We ran HSEsol on W2MoSi6 (C222, orthorhombic) (uniaxial strain ∥ [100]: +2.4%) and found that its calculated band gap is 0.34 eV.
We ran GW (G0W0 from PBEsol) on Mg2TiZrO6 (R3, rhombohedral) and found that its calculated band gap is 6.06 eV.
We ran r2SCAN+D3(BJ) on Mg2CaHgO4 (R3m) (at 10 GPa) and found that its calculated band gap is 1.84 eV.
When Sn3SiO8 (Cmmm, orthorhombic) is calculated with DFT (r2SCAN), the calculated band gap is 1.93 eV.
We ran DFT (PBEsol) on HfTi3O8 (C2/m) (+3% uniaxial strain along [010], other dimensions held) and found that its calculated band gap is 1.83 eV.
We ran DFT-LDA on B1 cesium chloride (biaxially strained by +2% in the (001) plane, cell otherwise fixed) and found that its calculated band gap is 4.49 eV. Measurements on unstrained CsCl (Pm-3m) find a band gap of 8.3 eV.
When Hf3ZrO8 (Pmm2, orthorhombic) is calculated with DFT (PBE), the calculated band gap is 4.43 eV.
We ran DFT-LDA on a sheet of ScSnSbS4 and found that its calculated band gap is 0.90 eV.